First-principles data

PBEsol predicts that MgO in I4/m (remark: without LO-TO splitting) has a top zone-centre optical mode of 661 cm⁻¹. As measured, MgO (rocksalt, Fm-3m) has a highest zone-centre phonon of 396 cm⁻¹ (single crystal, 300 K, infrared spectroscopic ellipsometry).
MACE-MPA-0 (machine-learned potential) gives La3FeBi in R3m (+2% biaxial strain in the (0001) plane, other dimensions held) a minimum optical phonon frequency ω_min at the Γ point (imaginary modes negative) of 26.92 cm⁻¹.
PET-OMAD-S (machine-learned potential) gives SrCa2AgN in P4/mmm a G_VRH of 26.87 GPa, a VRH-averaged elastic modulus E of 67.44 GPa, a C11 of 91.68 GPa, a C12 of 28.82 GPa, a C13 of 22.14 GPa and a C33 of 84.10 GPa.
r2SCAN+SOC gives Pt5AlGe in P4/mmm a theoretical band gap Eg of 0.00 eV.
rev-vdW-DF2 predicts that SrAlSn3 in I4mm (remark: doubtful: this method may have relaxed the cell to another structure than the given one) has a formation enthalpy of -0.25 eV atom⁻¹.
r2SCAN predicts that MgPb2HgTe4 in P2/m has a bulk modulus of 45 GPa.
PBEsol gives ZrSiO₄ in P6₃mc, #186 (remark: without LO-TO splitting) a top zone-centre optical mode of 1107 cm⁻¹. Experiment gives ZrSiO4 (zircon, tetragonal, I41/amd) a highest zone-centre phonon of 1008 cm⁻¹ (Raman spectroscopy).
PBEsol gives ordered Sr₀.₅Ca₀.₅O in I4₁/amd, #141 (+3% strain along [110], no Poisson relaxation) a minimum optical phonon frequency ω_min at the Γ point (imaginary modes negative) of 115.9 cm⁻¹, a one-third of the trace of the high-frequency dielectric tensor of 3.859 and a long-wavelength refractive index n∞ averaged over polarisation directions of 1.964.
PBEsol predicts that La3LuS4TeSe in P1 (remark: doubtful) has a directionally averaged hole effective mass (harmonic mean) of 1.019 m_e.
r2SCAN gives CaMgS₂ in P4/mmm, #123 a formation enthalpy of -2.01 eV atom⁻¹.
HSE06 gives Lu₅ScWO₁₂ in P1, #1 (keeping the YLu₅WO₁₂ lattice) a theoretical minimum direct energy gap of 4.553 eV.
evGW@r2SCAN predicts that CdGa₄P₄Se in R3m, #160 has a theoretical band gap Eg of 2.46 eV.